Crystal & Symmetry & lab value & Method & Remark & Formation energy [eV per atom] \\
\hline
Ga5Al3N7As & P3m1 & - & r2SCAN+rVV10 & - & -0.89 \\
Mg4Sn2STe5 & P3m1 & - & r²SCAN & - & -0.77 \\
Ga4AlSb5 & Cm & - & LDA & - & -0.15 \\
In2AlB2N5 & Cm & - & PET-MAD-S 1.6 (machine-learned potential) & - & -0.48 \\
Ba$_2$Lu$_2$O$_5$ & C2/m, #12 & - & r²SCAN & - & -3.36 \\
CoMo & R$\bar{3}$m, #166 & - & r²SCAN & not the ground state & 0.34 \\
FeIn$_5$Y$_3$ & P$\bar{6}$2m, #189 & - & LDA & not the ground state; doubtful: it includes the strain energy of another functional's geometry & -0.46 \\
FeNiPdPt & P2/m, #10 & - & PBEsol & - & -0.05 \\
HfS$_4$Se & P2/m, #10 & - & rev-vdW-DF2 & - & -0.76 \\
GePdU & P$\bar{6}$2m, #189 & - & optB86b-vdW & doubtful: it includes the strain energy of another functional's geometry & -0.30 \\
Se$_2$Si & P6$_3$/mmc, #194 & Se2Si (Ibam): formation enthalpy -180 kJ/mol (298 K, thermochemical tables) & PBEsol+D3(BJ) & - & -0.05 \\
Cu$_2$Se$_4$ZnZr & I$\bar{4}$2m, #121 & - & LDA & doubtful: it includes the strain energy of another functional's geometry & -0.58 \\